First-principles data

| Formula | Symmetry | System | Functional | Remark | Result | lab value |
|---|---|---|---|---|---|---|
| Cr4CuZnSe8 | F-43m | - | DFT-LDA | - | net magnetization 0.78 μB/atom | - |
| Sn3Ge2Se10 | P-1 | neutral selenium-site vacancy (V_Se) (site 4 of 5), 30-atom cell | HSE06+D3(BJ) | - | computed largest gap near EF 0.497 eV; computed electronic gap between occupied and empty levels 0.000 eV | - |
| GaSF | Pnnm | two-dimensional crystal, 2 layers | r2SCAN+D3(BJ) | - | conduction-band effective mass 0.33 m0 | - |
| NiZrGeAs | P4/nmm | Co substituting for Ni, 1 in 8 | r2SCAN+rVV10 | - | substitution energy 0.03 eV | - |
| NiPt4La | P-31m | gallium-on-platinum substitution (Ga_Pt) (6-fold site), 1 in 24 | DFT (PBEsol) | - | substitution energy -0.51 eV | - |
| Sr4SiGe3 | Pmm2 | - | r2SCAN+SOC | - | DOS within ~0.4 eV of EF 0.352 states/eV per atom | - |
| Mo2NbTa | P4/mmm | (110) slab, 4.5 Å film | HSEsol+SOC | - | DOS within ~0.2 eV of EF 0.883 states/eV per atom | - |
| Cd5Hg2S6Se | Imm2 | neutral Cd vacancy (site 3 of 5), 28-atom cell, from the pure elements | DFT (PBEsol) | - | defect formation energy 4.08 eV | - |
| V2O5 | P21/c | two-dimensional crystal, 2 layers | r2SCAN+rVV10 | - | ionization potential 9.12 eV | - |
| In2MnZr6 | P-62m | - | r2SCAN-L | - | DOS within ~0.4 eV of EF 1.097 states/eV per atom | - |
| Au2RhBa5 | Pbam | neutral gold-site vacancy (V_Au), 32-atom cell | TM | - | DOS within ~0.4 eV of EF 0.740 states/eV per atom | - |
| Au2MgF8 | C2/m | - | HSE06+D3 | - | computed band-gap energy 3.80 eV | - |
| MoNbTaP3 | Cm | neutral tantalum-on-molybdenum antisite defect (Ta_Mo), 36-atom cell, from the pure elements | r2SCAN+SOC | doubtful: it includes the strain energy of another functional's geometry | defect formation energy -0.79 eV | - |
| Ni2SrP2 | I4/mmm | (100) slab, 11.7 Å film | DFT (PBEsol) | - | computed band-gap energy 0.00 eV | bulk Ni2SrP2 (Immm): band gap 0 eV (a metal, no gap) |
| Al2Mo3W3 | Pmm2 | indium-on-aluminum substitution (In_Al) (site 1 of 2), 1 in 8 | r2SCAN+SOC | - | substitution energy 1.77 eV | - |
| Pd2GeO6 | C2/m | two-dimensional crystal, 3 layers | HSEsol | - | conduction band minimum below the vacuum level 6.36 eV | - |